r²SCAN-L run on AlInAsSb (Pmm2) finished: calculated band gap = 0.43 eV
r2SCAN meta-GGA run on In2ScN3 (P-3m1), -0.75% (0001) biaxial strain finished: volume = 12.1 Å³ per atom
vdW-DF-cx run on Na2Se (P-3m1) finished: volume = 27.5 Å³ per atom; vs experiment: Na2Se (Fm-3m): volume = 26.31 Å³/atom (diffraction)
PET-MAD-S 1.6 (machine-learned potential) run on Mg2SnGeP4 (I-4) (remark: without LO-TO splitting) finished: highest zone-center phonon = 370 cm⁻¹
DFT-LDA run on Tl2MgSe4 (R-3m) (remark: without LO-TO splitting) finished: highest zone-center phonon = 252 cm⁻¹
BLYP run on HfSi5C6 (R3), +3% (0001) biaxial strain finished: volume = 12.2 Å³ per atom
WC run on SrHfO3 (R-3c) finished: calculated band gap = 4.06 eV; vs experiment: SrHfO3 (cubic perovskite, Pm-3m): band gap = 6.1 eV
PET-OMAD-S+D3(BJ) (machine-learned potential) run on CdMgZn3S2Te3 (Cm) finished: formation energy = -0.61 eV per atom
MN12-SX run on Cd2MgS3 (Immm) finished: calculated smallest direct gap = 1.995 eV
DFT (PBEsol) run on NiBaO3 (P6_3mc), uniaxially strained by +1.6% along [1-100] finished: calculated band gap = 1.07 eV
DFT (PBEsol) run on In2TaAsO8 (Cmmm) (remark: doubtful) finished: mean electronic relative permittivity = 5.258, long-wavelength refractive index (mean over directions) = 2.293
SOGGA11 run on GaBP2 (P3m1) (remark: without LO-TO splitting) finished: highest zone-center phonon = 712 cm⁻¹
HISS run on AgLaMg4 (P4/mmm) finished: lowest optical phonon at the zone centre (negative if imaginary) = 66.86 cm⁻¹
MEAM (force field) run on NiCo4 (Immm), +2.4% biaxial strain in (100), no Poisson relaxation finished: energy relative to the unstrained cell = 17.05 meV/atom, mean in-plane stress, positive in tension = 9.731 GPa
DFT (PBEsol) run on Cd2ZnSTe2 (Imm2) finished: volume = 28.6 Å³ per atom
HSE06 hybrid DFT run on YInSc2Al2N6 (Cm) finished: calculated smallest direct gap = 2.627 eV
LAK run on HfPd2P2 (P-3m1) finished: formation energy = -0.71 eV per atom
G0W0+BSE run on 4H-SiC (P63mc) finished: refractive index at 589 nm with excitons = 2.601; vs experiment: refractive index = 2.64 (4H, at 600 nm)
r2SCAN meta-GGA run on PbSr3Se4 (P4/mmm), -1% (001) biaxial strain finished: strain normal to the (001) plane = 0.286 %
PBEsol+D3(BJ) run on Be2TeS (P2/m) finished: volume = 17.9 Å³ per atom
r²SCAN+SOC run on Cu3PtRh2 (Amm2) finished: density of states within about 0.2 eV of the Fermi level = 1.081 states/eV per atom
SevenNet-0 (machine-learned potential) run on Rb2CsSbF6 (R3) (remark: without LO-TO splitting) finished: highest zone-center phonon = 421 cm⁻¹
SevenNet-l3i5 (machine-learned potential) run on Zn2Li2AsP (Cm), uniaxially strained by -1.2% along [100] finished: energy relative to the unstrained cell = 0.639 meV/atom, uniaxial stress, positive in tension = -1.051 GPa
OFR2 run on TaMg2N3 (Cmc2_1) finished: formation energy = -1.22 eV per atom
B1WC run on Al3P2As (Imm2), +1.5% biaxial strain in the (100) plane, other dimensions held finished: calculated smallest direct gap = 2.311 eV
evGW@r²SCAN run on LiCaP (P6_3/mmc) finished: calculated band gap = 2.97 eV
DFT (PBEsol) run on Sn4NiIr (P4/mmm) finished: volume = 20.5 Å³ per atom
PET-OMAD-S (machine-learned potential) run on BiCu2KCl6 (R-3) finished: shear modulus (Hill average) = 4.71 GPa, Young's modulus (Hill average) = 12.94 GPa, elastic constant C11 = 31.76 GPa, elastic constant C12 = 19.65 GPa, elastic constant C13 = 13.29 GPa, elastic constant C33 = 15.20 GPa
PBEsol+D3(BJ) run on AgGa2Ge (P4/mmm) finished: volume = 16.9 Å³ per atom
DFT (PBEsol) run on La2PdSi (Amm2) (remark: doubtful) finished: phonon-limited resistivity at 300 K = 202.4 μΩ cm
HSE06 hybrid DFT run on CuAl2-type FeGe2 (remark: doubtful) finished: lowest optical phonon at the zone centre (negative if imaginary) = 125.1 cm⁻¹
DFT (PBEsol) run on Au2Sb (Fm-3m) finished: volume = 22.5 Å³ per atom